Simulation summary

Q: What does DFT-PBEsol give for the point defect I_S (site 2 of 2) in Zn₂Cd₂S₃Se (space group Amm2, #38) (substituted fraction x = 1/12)?
A: The theoretical max. energy gap near E_F is 0.894 eV and the theoretical E_gap (HOMO-LUMO) is 0.000 eV.

Task: estimate the hybrid DFT (HSE06) result for a neutral Ca-on-K antisite (site 2 of 2) in K2CaSnO4 (space group P2/m) (32-atom cell).
Answer: theoretical max. energy gap near E_F 3.308 eV and theoretical E_gap (HOMO-LUMO) 0.000 eV

Q: What does DD-r²SCANH give for the point defect Cl_Br in PdSe₆Br₂ (space group P-1, #2) (substituted fraction x = 1/6)?
A: The theoretical max. energy gap near E_F is 1.758 eV and the theoretical E_gap (HOMO-LUMO) is 1.758 eV.

Task: estimate the WC result for the neutral point defect Cu_Ta in TaCu₂KSe₄ (space group Pm, #6) (simulation box of 32 atoms).
Answer: theoretical max. energy gap near E_F 1.391 eV and theoretical E_gap (HOMO-LUMO) 0.018 eV

Q: What does MGGAC give for a neutral O vacancy (1-fold site) in Na2TiGeO5 (space group P4/nmm) (36-atom cell)?
A: The theoretical max. energy gap near E_F is 2.760 eV and the theoretical E_gap (HOMO-LUMO) is 1.292 eV.

Q: What does hybrid DFT (HSE06) give for a neutral Zn interstitial in Ba3ZnO4 (space group R-3c) (32-atom cell)?
A: The theoretical max. energy gap near E_F is 2.642 eV and the theoretical E_gap (HOMO-LUMO) is 2.642 eV.

Task: estimate the hybrid DFT (HSE06) result for the neutral point defect Va_As (site 4 of 4) in Ga₅InP₂As₄ (space group Cm, #8) (simulation box of 36 atoms).
Answer: theoretical max. energy gap near E_F 0.593 eV and theoretical E_gap (HOMO-LUMO) 0.000 eV

Q: What does hybrid DFT (HSE06) give for the point defect Ge_Se in Ag₃NO₃Se (space group R3c, #161) (substituted fraction x = 1/4)?
A: The theoretical max. energy gap near E_F is 0.868 eV, the theoretical E_gap (HOMO-LUMO) is 0.634 eV, the net μ_spin per cell is 2 μ_B and the maximum local spin moment is 0.662 μ_B.

Q: What does r²SCANh give for the neutral point defect Seᵢ in α-BiSeO₃Cl (simulation box of 24 atoms)?
A: The theoretical max. energy gap near E_F is 3.404 eV and the theoretical E_gap (HOMO-LUMO) is 3.404 eV.

Q: What does DD-r²SCANH give for ZnCdMg₆O₈ (space group Cmmm, #65)?
A: The theoretical max. energy gap near E_F is 5.102 eV and the theoretical E_gap (HOMO-LUMO) is 5.102 eV.

Q: What does r²SCAN0 give for the point defect Sn_W in tungsten(VI) oxide (space group Pm-3m, #221) (substituted fraction x = 1/8)?
A: The theoretical max. energy gap near E_F is 1.679 eV and the theoretical E_gap (HOMO-LUMO) is 0.000 eV.
When undoped WO3 (phase not stated) is measured, the band gap is 2.8 eV (indirect, approximate).

Q: What does vdW-DF-C09 give for a neutral H vacancy (5-fold site) in CsKPdH2 (space group I4mm) (25-atom cell) (remark: doubtful)?
A: The theoretical max. energy gap near E_F is 0.750 eV.

Task: estimate the BEEF-vdW result for strontium tellurite (space group P2₁/c, #14).
Answer: theoretical max. energy gap near E_F 3.850 eV and theoretical E_gap (HOMO-LUMO) 3.850 eV

Q: What does r²SCAN+D3(BJ)-ATM give for the neutral point defect Al_In (next to 4 Sb) in Al₃In₃P₂Sb₄ (space group P1, #1) (simulation box of 24 atoms)?
A: The theoretical max. energy gap near E_F is 0.555 eV and the theoretical E_gap (HOMO-LUMO) is 0.555 eV.

Task: estimate the hybrid DFT (HSE06) result for Se substituting for P in InGa3PAs3 (space group P3m1) (1 in 4).
Answer: theoretical max. energy gap near E_F 0.510 eV and theoretical E_gap (HOMO-LUMO) 0.000 eV

Task: estimate the DFT-PBEsol result for the point defect Cl_O (next to 1 Al and 3 Ga) in Al₂GaScO₆ (space group P-3m1, #164) (x_Cl = 16.7%) (remark: doubtful: the moment doesn't fit the electron count, so bands are partly filled on this k-mesh).
Answer: theoretical max. energy gap near E_F 0.757 eV and theoretical E_gap (HOMO-LUMO) 0.000 eV

Task: estimate the hybrid DFT (HSE06) result for the neutral point defect Va_Al (site 3 of 4) in Al₂InSb₃ (space group Pm, #6) (simulation box of 24 atoms).
Answer: theoretical max. energy gap near E_F 0.947 eV and theoretical E_gap (HOMO-LUMO) 0.000 eV

Task: estimate the r²SCAN+rVV10 result for Co substituting for Fe in Rb3FeO3 (space group C2/m) (1 in 6).
Answer: theoretical max. energy gap near E_F 1.259 eV and theoretical E_gap (HOMO-LUMO) 1.259 eV

Task: estimate the vdW-DF-cx result for the point defect Sn_Ge in Ca₂GeS₄ (space group Ama2, #40) (substituted fraction x = 1/4).
Answer: theoretical max. energy gap near E_F 2.565 eV and theoretical E_gap (HOMO-LUMO) 2.565 eV

Q: What does DD-RSH-CAM give for the point defect S_P in AuBa₂P (space group R3m, #160) (substituted fraction x = 1/7)?
A: The theoretical max. energy gap near E_F is 1.002 eV, the net μ_spin per cell is 1 μ_B and the maximum local spin moment is 0.018 μ_B.

Task: estimate the PBE0 result for SnCd₂SiO₆ (space group R3, #146).
Answer: theoretical max. energy gap near E_F 4.079 eV and theoretical E_gap (HOMO-LUMO) 4.079 eV

Task: estimate the hybrid DFT (HSE06) result for a neutral Li interstitial in LuAlO3 (space group Imma) (40-atom cell).
Answer: theoretical max. energy gap near E_F 5.490 eV, theoretical E_gap (HOMO-LUMO) 0.164 eV, net μ_spin per cell 1 μ_B and maximum local spin moment 0.113 μ_B

Task: estimate the HISS result for a neutral Se-on-Sn antisite (site 1 of 4) in ZrSn4S2Se8 (space group P3m1) (45-atom cell).
Answer: theoretical max. energy gap near E_F 1.194 eV and theoretical E_gap (HOMO-LUMO) 1.194 eV

Task: estimate the DFT (LDA) result for ZnCdSSe (space group Pm, #6).
Answer: theoretical max. energy gap near E_F 0.524 eV and theoretical E_gap (HOMO-LUMO) 0.524 eV
When Cd0.5Zn0.5S0.5Se0.5 (wurtzite, P63mc) is measured, the band gap is 2.43 eV (film, 300 K, optical transmission).

Task: estimate the hybrid DFT (HSE06) result for the point defect Nb_In in chalcopyrite copper indium sulfide (space group I-42d, #122) (substituted fraction x = 1/8).
Answer: theoretical max. energy gap near E_F 0.716 eV, theoretical E_gap (HOMO-LUMO) 0.716 eV, net μ_spin per cell 2 μ_B and maximum local spin moment 1.398 μ_B
In experiments on undoped CuInS2 (tetragonal, I-42d), the band gap is 1.5 eV (direct).

Task: estimate the hybrid DFT (HSE06) result for the point defect Pd_Mg in akimotoite (magnesium metasilicate) (space group R-3, #148) (substituted fraction x = 1/8) (remark: doubtful).
Answer: theoretical max. energy gap near E_F 3.473 eV
Measurements on undoped MgSiO3 (enstatite, Pbca) find a band gap of 8.8 eV (300 K, normal-incidence specular reflectance).

Task: estimate the hybrid DFT (HSE06) result for the neutral point defect Va_I in a sheet of MnMg₂I₆ (simulation box of 36 atoms).
Answer: theoretical max. energy gap near E_F 3.345 eV, net μ_spin per cell 19 μ_B and maximum local spin moment 4.688 μ_B

Task: estimate the vdW-DF2 result for a neutral O interstitial in Cd6ZnTe7 (space group R3m) (42-atom cell).
Answer: theoretical max. energy gap near E_F 0.521 eV and theoretical E_gap (HOMO-LUMO) 0.521 eV

Task: estimate the r²SCAN+D3(BJ) result for the point defect Te_Se (next to 3 Cd and 3 Mg) in Cd₂MgSSe₂ (space group P3m1, #156) (substituted fraction x = 1/18).
Answer: theoretical max. energy gap near E_F 0.657 eV and theoretical E_gap (HOMO-LUMO) 0.657 eV

Q: What does DD-RSH-CAM give for Zn₅STe₄ (space group Cm, #8)?
A: The theoretical max. energy gap near E_F is 2.259 eV and the theoretical E_gap (HOMO-LUMO) is 2.259 eV.

Q: What does DSH give for the point defect Mn_Mg in magnesium aluminate (space group I4₁/amd, #141) (substituted fraction x = 1/4)?
A: The theoretical max. energy gap near E_F is 7.432 eV, the theoretical E_gap (HOMO-LUMO) is 7.432 eV, the net μ_spin per cell is 5 μ_B and the maximum local spin moment is 4.622 μ_B.

Task: estimate the BEEF-vdW result for the point defect Sn_B (site 5 of 5) in magnesium heptaboride (space group Imma, #74) (substituted fraction x = 1/56).
Answer: theoretical max. energy gap near E_F 0.999 eV and theoretical E_gap (HOMO-LUMO) 0.000 eV
Experiment gives undoped MgB7 (Imma) a band gap of 1.9 eV (single crystal, UV-vis spectroscopy).